Eu2Ti2O7 pyrochlore: theory against experiment

### Formation energy
| source | value | notes |
|---|---|---|
| r²SCAN | -3.344 eV/atom | calculated |
| experiment | -3647 kJ/mol, or -3.436 eV/atom | formation enthalpy, powder, 298.15 K, oxide melt solution calorimetry |

### Volume
| source | value | notes |
|---|---|---|
| r²SCAN | 12.06 Å³/atom | calculated |
| experiment | 12.08 Å³/atom | 293 K, diffraction |

### Density
| source | value | notes |
|---|---|---|
| r²SCAN | 6.4 g/cm³ | calculated |
| experiment | 6510 kg/m³, or 6.51 g/cm³ | - |